DFT results

| crystal | symmetry | case | method | remark | result | observed |
|---|---|---|---|---|---|---|
| InS | - | sheet | PBE0@PBE | - | calculated band gap 3.10 eV | - |
| trigonal YOF | - | - | DFT-PBE | - | conduction-band effective mass 1.34 m0 | - |
| YGa3N4 | Pmmm | on the lattice of YIn3N4 | DFT-PBE | - | calculated band gap 0.00 eV | - |
| In2GaAlO6 | Cm | -3% biaxial strain in (001), no Poisson relaxation | MACE-MPA-0+D3(BJ) (machine-learned potential) | - | elastic strain energy 17.96 meV per atom; average in-plane stress (σxx + σyy)/2 (tensile > 0) -8.475 GPa | - |
| Mg3Zn2O5 | R-3m | - | PBE+U | - | conduction-band effective mass 0.31 m0 | - |
| TmMn4B4 | P42/n | - | DFT-PBE | - | E_form -0.45 eV per atom | - |
| WSn3Se3Te5 | P3m1 | - | rev-vdW-DF2 | - | E_form -0.01 eV per atom | - |
| Sr2NF | R-3m | - | rSCAN | - | conduction-band effective mass 0.36 m0 | - |
| AuCu3-type YIn3 | Pm-3m | - | MACE-MPA-0 (machine-learned potential) | - | volume per atom 25.1 Å³ per atom | volume = 24.33 Å³/atom (diffraction) |
| HfW3C2 | P6_3/mmc | +1% biaxial strain parallel to (0001) | WC | - | volume per atom 13.4 Å³ per atom | - |
| Cu2SSe | P3m1 | -1.5% biaxial strain parallel to (0001) | PET-OMat-S (machine-learned potential) | - | elastic strain energy 4.867 meV per atom; average in-plane stress (σxx + σyy)/2 (tensile > 0) -2.849 GPa | - |
| Fe6Co5Ni | Cmmm | -0.5% biaxial strain parallel to (001) | DFT-r2SCAN | - | volume per atom 11.4 Å³ per atom | - |
| SnSiO4 | Cmmm | +1.6% biaxial strain parallel to (100) | DFT-PBE | - | calculated band gap 1.53 eV | - |
| Sr2TiNbO6 | P4/mmm | - | DFT-r2SCAN | - | density of states N(E) averaged over approximately EF ± 0.2 eV 0.204 states/eV per atom | - |
| BaHfZn2 | P4/mmm | under uniaxial strain of +2% in the [110] direction | DFT-r2SCAN | without LO-TO splitting | highest Γ-point phonon frequency 159 cm⁻¹ | - |
| AgWO3 | Pm-3m | - | DFT-r2SCAN | - | density of states N(E) averaged over approximately EF ± 0.2 eV 0.218 states/eV per atom | - |
| Ga2AlAs3 | P3m1 | keeping the Ga2AlP3 lattice | DFT-r2SCAN | - | calculated Eg (direct) 1.891 eV | - |
| BiVBr6 | - | two-dimensional structure, ε = +3% along the shortest lattice translation, zero transverse strain | WC | - | net magnetic moment μ 0.25 μB per atom | - |
| Cs2CrS2 | Ibam | - | PET-OMat-S (machine-learned potential) | - | volume per atom 33.6 Å³ per atom | - |
| ZrTiS4 | P-4m2 | at p = 12 GPa | DFT-r2SCAN | - | volume per atom 17.7 Å³ per atom | - |
| Fe6GaAs | P-6m2 | ferromagnetically ordered | DFT-PBE | - | volume per atom 12.2 Å³ per atom | - |
| NaGe5 | P-42_1m | - | DFT-r2SCAN | - | density of states N(E) averaged over approximately EF ± 0.4 eV 0.174 states/eV per atom | - |
| Hf2Mo2Se5Te3 | P3m1 | - | PBE+D3(BJ) | - | ρ_calc 7.880 g/cm^3; average nearest-neighbor distance 2.651 Å; unit-cell edge length a 3.489 Å; unit-cell edge length c 26.51 Å; avg. NN distance at the Hf site (6 neighbors) 2.752 Å | - |
| LaNbO4 | P-4m2 | at 12 GPa | PET-OMat-S+D3(BJ) (machine-learned potential) | - | volume per atom 11.8 Å³ per atom | LaNbO4 (C2/c) at ambient pressure: volume = 13.95 Å³/atom (diffraction) |